Compound & Symmetry & expt. & Method & Volume [Å³ per atom] \\
\hline
lithium indate & R-3m, no. 166 & - & r2SCAN & 10.9 \\
zinc-blende gallium(III) phosphide & - & volume 20.24 Å³/atom (diffraction) & MACE-MPA-0 (machine-learned potential) & 20.9 \\
ordered Co2Si0.5Ge0.5 & P21/m, no. 11 & - & SevenNet-l3i5 (machine-learned potential) & 11.2 \\
C49 TiSi2 & Cmcm & TiSi2 (Fddd): volume 14.14 Å³/atom (diffraction) & PET-OMat-S (machine-learned potential) & 14.4 \\